We ran r2SCAN+rVV10 on CrZn3As2Cl2 (Cmm2) and found that its density of states within about 0.4 eV of the Fermi level is 0.215 states/eV per atom, its spin polarisation near the Fermi level is 94.04 % and its largest spin moment on one atom is 3.461 μB.

We ran PBE+D3 on ordered In$_{0.25}$Al$_{0.75}$As$_{0.25}$P$_{0.25}$Sb$_{0.5}$ (Cm) (remark: doubtful) and found that its electron effective mass is 0.26 electron masses.

We ran PBE on a (110)-oriented tetragonal silicon(IV) sulfide surface (d$_{slab}$ = 9.5 Å) and found that its electron affinity is 4.29 eV.

We ran PBE on vacancy-ordered double perovskite cesium hexabromoplatinate(IV) (Fm-3m) and found that its theoretical band gap is 1.42 eV. Measurements on it find an optical gap of 1.88 eV (powder).

We ran PBEsol on a (11-20)-oriented HgCdBeSe$_{3}$ surface (P3m1) (d$_{slab}$ = 6.1 Å) and found that its ionization energy is 5.72 eV.

When AuPd (R-3m) is calculated with PBE (remark: doubtful), the density of states within about 0.2 eV of the Fermi level is 0.654 states/eV per atom.

When a free-standing 2D crystal of ordered NiGaS$_{2}$Br$_{0.5}$Cl$_{1.5}$ is calculated with PBEsol, the formation energy is -0.64 eV per atom.

We ran LDA on a free-standing 2D crystal of α-argentic fluoride (Pbca) (1-layer) and found that its work function is 7.57 eV.

When a (001)-oriented rocksalt gallium mononitride surface (Fm-3m) (d$_{slab}$ = 12.8 Å) is calculated with PBE, the electron affinity is 4.62 eV. In experiments on GaN (wurtzite, P63mc), the electron affinity is 4.1 eV (298 K).

When AlGaInP$_{3}$ (Cm) is calculated with PBEsol (remark: without LO-TO splitting), the highest zone-center phonon is 424 cm⁻¹.

We ran PBE on PbZrHf$_{2}$Ba$_{4}$O$_{12}$ (I4/mmm) and found that its density is 7.602 g/cm³, its mean distance to the nearest neighbour is 2.272 Å, its lattice constant a is 5.995 Å, its lattice constant c is 16.98 Å, its mean distance from Pb to its 6 nearest neighbours is 2.173 Å and its mean distance from Zr to its 6 nearest neighbours is 2.094 Å.

When a (110)-oriented Ca$_{3}$BN$_{3}$ surface (P4/mmm) (d$_{slab}$ = 10.1 Å) is calculated with revPBE, the ionization energy is 2.28 eV.